Calculated properties

orthorhombic ordered Ta0.5Nb0.5Sb (space group Imm2) was studied in GGA-PBEsol, where its B0 equals 143 GPa. tetragonal Sc2AlN3 (space group I4/mmm) was studied in PET-MAD-S 1.6 (machine-learned potential), where its B0 equals 201 GPa. Within PET-OMat-S (machine-learned potential), Al4PAs3 (space group Pmm2) is found to have a B0 of 71 GPa. Within GGA-PBEsol, monoclinic As3Sb (space group Pm) is found to have a B0 of 52 GPa. cubic Pb2HfNbO6 (space group Fm-3m) was studied in MACE-MPA-0 (machine-learned potential), where its B0 equals 163 GPa. tetragonal BaPd2PSb (space group P4mm) was studied in GGA-PBEsol, where its B0 equals 62 GPa. Experimentally, KMgF3 (Pm-3m) has a bulk modulus of 71.2 GPa (cubic perovskite, high-pressure synchrotron powder x-ray diffraction). Within GGA-PBEsol, perovskite KMgF3 is found to have a B0 of 73 GPa. Within r²SCAN, half-Heusler NbFeSb is found to have a B0 of 180 GPa. Within PET-OMAD-S (machine-learned potential), cubic Y3TlZnP4 (space group P-43m) is found to have a B0 of 43 GPa. cubic MnRh (space group Pm-3m) was studied in GGA-PBE, where its B0 equals 184 GPa. tetragonal LuIn2Ga (space group P4/mmm) was studied in SevenNet-0 (machine-learned potential), where its B0 equals 53 GPa. Within GGA-PBEsol, CsCl-type TaMo is found to have a B0 of 246 GPa. B2 HfPt (space group Pm-3m) was studied in rSCAN, where its B0 equals 195 GPa. In experiments on GeO2 (P42/mnm), the bulk modulus is 247 GPa (powder, diamond-anvil X-ray diffraction). Within GGA-PBE, rutile GeO2 (space group P42/mnm) is found to have a B0 of 202 GPa. tetragonal Cs2AuSbI6 (space group P4/mmm) was studied in MACE-MPA-0 (machine-learned potential), where its B0 equals 16 GPa. trigonal InAl5P6 (space group P31m) was studied in MACE-MPA-0+D3(BJ) (machine-learned potential), where its B0 equals 93 GPa. Within EAM (force field), trigonal PdNi2 (space group P-3m1) is found to have a B0 of 144 GPa. Within SevenNet-0 (machine-learned potential), Sr2CuAsO6 (space group Fm-3m) is found to have a B0 of 119 GPa. In the lab, NiF2 (P42/mnm) shows a bulk modulus of 119 GPa. rutile NiF2 (space group P4_2/mnm) was studied in r²SCAN, where its B0 equals 130 GPa. Within PET-OMat-S (machine-learned potential), monoclinic TaNbC (space group P2/m) is found to have a B0 of 221 GPa. Within MACE-MPA-0 (machine-learned potential), rhombohedral Bi2PbSnO6 (space group R-3) is found to have a B0 of 69 GPa. cubic MgZnAl4O8 (space group F-43m) was studied in SevenNet-l3i5 (machine-learned potential), where its B0 equals 187 GPa. monoclinic PdPt3O3Te (space group Pm) was studied in MACE-MPA-0 (machine-learned potential) (remark: doubtful: it relaxed to a cell whose proportions differ from the given one's by over 8%), where its B0 equals 71 GPa. Within GGA-PBE, tetragonal ordered In0.5Sc0.5N (space group P4/mmm) is found to have a B0 of 177 GPa.